Compound & Space group & System & Theory & Remark & Cell volume per atom [Å³ per atom] & observed \\
\hline
Pb$_2$ZrTiO$_6$ (PZT 50/50) & P4/mmm & at 2.5 GPa & MACE-MPA-0 (machine-learned potential) & - & 13.6 & - \\
Ti$_3$Ta$_3$Al$_2$C$_4$ & P$\bar{3}$m1 & +1.6% biaxial strain in the (11-20) plane & DFT-PBE & - & 13.4 & - \\
In$_3$AlGaAs$_5$ & Cm & -1% uniaxial strain along [010] & PET-MAD-S 1.6 (machine-learned potential) & - & 25.9 & - \\
Na$_2$MnFeF$_6$ & C2/m & - & CHGNet 0.3.0 (machine-learned potential) & not the ground state & 12.7 & - \\
LuVS4 & I41/amd & -1% uniaxial strain along [110] & DFT-r2SCAN & - & 23.1 & - \\
NaLaAg$_{10}$ & P6/mmm & - & PET-OMat-S (machine-learned potential) & - & 21.5 & - \\
La$_2$GaAlO$_6$ & P4/mmm & - & MACE-MPA-0 (machine-learned potential) & - & 11.5 & - \\
α-MnS & Fm-3m & - & DFT (LDA) & not the ground state; doubtful & 13.7 & volume = 17.82 Å³/atom (diffraction) \\
IrMoO$_5$ & Amm2 & - & MACE-MPA-0 (machine-learned potential) & - & 13.6 & - \\
Cd2ZnSeTe2 & P3m1 & -0.8% biaxial strain in the (10-10) plane & DFT-PBEsol & - & 29.8 & - \\
ordered Ga$_{0.5}$Al$_{0.5}$N & Cm & Cm order with 50% unlike pairs & PET-OMAD-S+D3(BJ) (machine-learned potential) & - & 10.7 & - \\
Cu & Fm-3m & - & DFT-PBEsol & - & 11.3 & volume = 11.81 Å³/atom (diffraction) \\
B20 iron monosilicide & - & - & DFT (LDA) & - & 10.5 & - \\
ordered PtGe$_{0.25}$Si$_{0.75}$ & Pm & -1% uniaxial strain along [100] & DFT-PBEsol & - & 15.2 & - \\
Sn$_4$Ge$_3$Si$_5$ & Cm & +2% biaxial strain in the (010) plane & PET-OMAD-S (machine-learned potential) & - & 28.1 & - \\
FeOsBi$_2$I$_2$ & P2/m & - & SevenNet-0 (machine-learned potential) & - & 26.6 & - \\
TaNb$_3$AsP$_3$ & Cm & - & DFT-PBEsol & - & 15.9 & - \\
Pd4GeSi3 & Pm & - & DFT-PBE & - & 15.4 & - \\
Sc$_2$Ni$_2$Al & P4/mbm & - & DFT-PBE & - & 16.2 & - \\
antiperovskite Cr$_3$GaN & Pm$\bar{3}$m & - & DFT-PBE & - & 11.2 & - \\
YScO3 & P63/mmc & - & DFT-PBE & - & 13.7 & - \\
In$_2$GaAlO$_6$ & P$\bar{6}$m2 & -3% biaxial strain in the (0001) plane & DFT (LDA) & - & 10.7 & - \\
VTi$_3$Si$_2$Ge$_2$ & Pm & +1.2% biaxial strain in the (010) plane & DFT-r2SCAN & - & 15.1 & - \\
Ni$_2$AgSn & Fm$\bar{3}$m & - & DFT-PBEsol & - & 14.1 & - \\